First-principles data

B2 TiCo (Pm-3m) by r2SCANh => compression modulus 156 GPa [observed: bulk modulus 154 GPa]
A15 Nb₃Au by r2SCAN0 => net magnetic moment μ 0.39 μ_B/atom
orthorhombic gadolinium scandate by LAK => spin magnetic moment μ_S on the gadolinium atom 6.91 μB
Rb₃Ta₂AsS₁₁ (Cc), geometry optimized at the r²SCAN+rVV10 level by CAM-B3LYP => calculated band gap 5.61 eV [observed: optical gap 2.21 eV (powder, electronic absorption spectroscopy)]
cubic Laves phase SmRh₂ by revTPSS (remark: 4f moments left out) => net magnetic moment μ 0.00 μ_B/atom [observed: saturation moment per atom 0.11 μB (polycrystal, 2 K, vibrating sample magnetometry at 5 T)]
Tl2Te3 (Cc) by r2SCAN => volume 36.5 Å3/atom [observed: volume 32.91 Å³/atom (diffraction)]
spinel cadmium indate (Fd-3m) by LDA => lattice parameter along the a axis 9.092 Å [observed: a = 9.165 Å (spinel)]
BaGa2Si2O8 (C2/c) by HSEsol => volume 14.5 Å3/atom [observed: volume 14.66 Å³/atom (diffraction)]
FeSi-type PtAl by revTPSS => formation energy -1.02 eV atom⁻¹ [observed: formation enthalpy -199.9 kJ/mol (quoted from the de Boer and Pretorius compilations)]
half-Heusler HfPtSn by r2SCAN+rVV10 => volume 21.1 Å3/atom [observed: volume 20.94 Å³/atom (diffraction)]
siderite (ferrous carbonate) by PBEsol => C33 135 GPa, C44 42.8 GPa, C66 65.0 GPa [observed: C33 125 GPa (by Brillouin spectroscopy), C44 41 GPa (by Brillouin spectroscopy), C66 59 GPa (give or take 3, by Brillouin spectroscopy)]
gadolinium vanadate (I4₁/amd) by BEEF-vdW => net magnetic moment μ 1.17 μ_B/atom